First-principles data

When CO2 (Pa-3) is measured, the volume is 14.82 Å³/atom (150 K, diffraction). CO2 [Pa-3] was studied in LDA, where its V/N equals 12.4 Å³ per atom.